{"formula": "tetragonal CdTiMg2", "sg": "P4/mmm, tetragonal", "xc": "rSCAN", "remark": "not the ground state", "volume [Å³/atom]": 20.0}
{"formula": "orthorhombic CuAgLa2", "sg": "Amm2, orthorhombic", "xc": "MACE-MPA-0 (machine-learned potential)", "volume [Å³/atom]": 27.1}
{"formula": "SrCu4P2", "sg": "R-3m", "xc": "optB88-vdW", "volume [Å³/atom]": 16.0}
{"formula": "monoclinic GaAlIn2P3As", "sg": "Cm, monoclinic", "xc": "r2SCAN", "volume [Å³/atom]": 23.5}
{"formula": "trigonal Al3AsSb2", "sg": "P3m1, trigonal", "case": "-1.6% biaxial strain in the (0001) plane", "xc": "PET-MAD-S 1.6 (machine-learned potential)", "volume [Å³/atom]": 26.6}
{"formula": "cubic ScLuY6O2", "sg": "Fm-3m, cubic", "xc": "SevenNet-l3i5 (machine-learned potential)", "volume [Å³/atom]": 22.8}
{"formula": "tetragonal Pb2BeMgAs4", "sg": "I-4, tetragonal", "xc": "rSCAN", "volume [Å³/atom]": 26.2}
{"formula": "rhombohedral FeLa2MgO6", "sg": "R-3, rhombohedral", "xc": "PBEsol", "volume [Å³/atom]": 11.3}
{"formula": "triclinic Hg3Sb2I2", "sg": "P-1, triclinic", "xc": "r2SCAN+D3(BJ)", "volume [Å³/atom]": 35.7}
{"formula": "rhombohedral ZnMg4Se5", "sg": "R3m, rhombohedral", "case": "-1.5% uniaxial strain along [1-100]", "xc": "HSE06", "volume [Å³/atom]": 25.6}
{"formula": "Ag5Pb", "sg": "R32", "xc": "AM05", "volume [Å³/atom]": 18.2}
{"formula": "tetragonal Zn4PbSeTe4", "sg": "I4/mmm, tetragonal", "xc": "HISS", "volume [Å³/atom]": 24.6}
{"formula": "tetragonal CuMgBa", "sg": "P4/nmm, tetragonal", "xc": "optB86b-vdW", "volume [Å³/atom]": 28.6}
{"formula": "monoclinic GaInZnTe2Se2", "sg": "C2, monoclinic", "xc": "N12", "volume [Å³/atom]": 28.8}
{"formula": "cubic aluminum nitride", "sg": "F-43m, cubic", "case": "+3% biaxial strain in the (001) plane", "xc": "r2SCAN", "volume [Å³/atom]": 10.7, "experimental value": "unstrained AlN (P63mc): volume 10.43 Å³/atom (diffraction)"}
{"formula": "CdHgSe2", "sg": "P3m1", "case": "4 + 4 superlattice", "xc": "Stillinger-Weber (force field)", "volume [Å³/atom]": 27.9}
{"formula": "monoclinic In2SrBa2As2P2", "sg": "Cm, monoclinic", "xc": "PBE0", "volume [Å³/atom]": 29.2}
{"formula": "monoclinic ZnHgS2", "sg": "Cm, monoclinic", "xc": "BEEF-vdW", "volume [Å³/atom]": 23.8}
{"formula": "Ti6GeSi2", "sg": "P-62m", "xc": "HSEsol", "volume [Å³/atom]": 15.3}
{"formula": "hexagonal InPdY", "sg": "P-62m, hexagonal", "xc": "PET-MAD-S 1.6 (machine-learned potential)", "volume [Å³/atom]": 21.8}
{"formula": "rhombohedral YAg2CsCl6", "sg": "R-3, rhombohedral", "xc": "HSE06", "volume [Å³/atom]": 34.4}
{"formula": "orthorhombic CdMgSeTe", "sg": "I212121, orthorhombic", "xc": "PBEsol", "volume [Å³/atom]": 30.3}
{"formula": "trigonal silver aluminium sulfide", "sg": "P3m1, trigonal", "xc": "HSE06", "volume [Å³/atom]": 18.4, "experimental value": "volume 18.14 Å³/atom (diffraction)"}
{"formula": "monoclinic Mg4TeS3", "sg": "Cm, monoclinic", "xc": "PET-MAD-S 1.6 (machine-learned potential)", "volume [Å³/atom]": 25.2}
{"formula": "rhombohedral rhenium triboride", "sg": "R-3m, rhombohedral", "xc": "PBEsol", "volume [Å³/atom]": 9.0}
{"formula": "trigonal ZnAsSe", "sg": "P-3m1, trigonal", "xc": "r2SCAN", "volume [Å³/atom]": 26.2}
{"formula": "hexagonal titanium digermanide", "sg": "P6222, hexagonal", "xc": "rSCAN", "volume [Å³/atom]": 15.7, "experimental value": "TiGe2 (Fddd): volume 15.97 Å³/atom (diffraction)"}
{"formula": "rhombohedral Zn3BeS3Se", "sg": "R3m, rhombohedral", "xc": "r2SCAN", "volume [Å³/atom]": 19.1}
{"formula": "orthorhombic Au2Rb2Se3S", "sg": "Amm2, orthorhombic", "xc": "WC", "volume [Å³/atom]": 27.5}
{"formula": "cubic Ag3HfS4", "sg": "P-43m, cubic", "xc": "vdW-DF2", "volume [Å³/atom]": 32.3}
{"formula": "trigonal Nb2SSe3", "sg": "P3m1, trigonal", "xc": "rVV10", "volume [Å³/atom]": 21.9}
{"formula": "orthorhombic MoNb2TaP4", "sg": "Pmm2, orthorhombic", "xc": "OFR2", "volume [Å³/atom]": 15.4}